DFT results

Q: What does r2SCAN give for Na₂TaSbO₆ (P2₁/c, No. 14)?
A: The density ρ is 6.42 g/cm3, the E_hull (compound itself excluded from the hull) is 19 meV/atom and the cohesive energy is 5.29 eV atom⁻¹.

Task: estimate the PBE result for TaIrGe (F4̄3m, No. 216).
Answer: formation energy per atom -0.59 eV atom⁻¹

Q: What does r2SCAN+rVV10 give for RbGeI₃ (P2₁2₁2₁, No. 19)?
A: The average volume per atom is 38.2 Å3/atom.
In experiments on RbGeI3 (Pm-3m), the volume is 43.07 Å³/atom (diffraction).

Task: estimate the r2SCAN result for cubic perovskite CsCaI₃.
Answer: magnetic moment per atom 0.00 μB per atom

Q: What does r2SCAN+rVV10 give for Li₂BeF₄ (P1̄, No. 2)?
A: The formation energy per atom is -3.33 eV atom⁻¹.
As measured, Li2BeF4 (R-3) has a formation enthalpy of -2273 kJ/mol (298 K, Kubaschewski's thermochemical tables).

Q: What does HSE06 give for YInP₂ (P3m1, No. 156)?
A: The calculated band gap is 1.34 eV.

Q: What does r2SCAN+rVV10 give for Cs₂Hg₃I₈ (Cm, No. 8)?
A: The density ρ is 5.43 g/cm3, the E_hull (compound itself excluded from the hull) is -1 meV/atom and the cohesive energy is 1.99 eV atom⁻¹.
Experimentally, it has a density of 5.14 g/cm³ (single crystal).

Q: What does r2SCAN+rVV10 give for Gd₂SnS₂Br₄ (P3̄m1, No. 164)?
A: The average volume per atom is 30.4 Å3/atom.